First-principles data

formula; symmetry; case; theory; remark; calculated band gap [eV]; measured
copper hydroxide fluoride; Pc; -; r²SCAN+rVV10; -; 1.16; -
TbRhBi; Pnma; no spin; DFT (r2SCAN); 4f levels left out; 0.00; -
Ba2MgF6; Fm-3m; -; hybrid DFT (HSE06); -; 8.69; -
Cs₂KTlCl₆; Fm3̄m; -; HSEsol; -; 3.82; -
Cd₃PCl₃; P3̄m1; -; HSEsol; -; 2.93; Cd3PCl3 (phase not stated): optical gap = 2.7 eV (UV-visible absorption)
NaSmO₂; I4₁/amd; -; DFT (r2SCAN); 4f levels left out; 4.38; -
BeSiO3; Aem2; -; DD-r²SCANH; -; 10.01; -
LiCuO₂; C2/m; -; HSE06+D3; -; 2.39; -
Cs₂ZnSn; I4/m; -; hybrid DFT (HSE06); -; 0.12; -
SrH3BO4; Cc; -; hybrid DFT (HSE06); -; 7.10; -
ZnPtS₂; P4₂/mmc; -; HSEsol; -; 1.67; -
ThO2; Pnma; -; hybrid DFT (HSE06); -; 5.10; ThO2 (fluorite (cubic), Fm-3m): band gap = 5.4 eV (single crystal, spectroscopic ellipsometry)
copper; -; -; DFT-PBE; -; 0.00; band gap = 0 eV (a metal, no gap)
MgFeGaTe₄; Pm; -; hybrid DFT (HSE06); -; 0.99; -
Y₇As₃Te₃Cl₆; Cm; -; r²SCAN+rVV10; -; 1.30; -
LiInSi₂O₆ clinopyroxene; -; -; hybrid DFT (HSE06); -; 5.69; -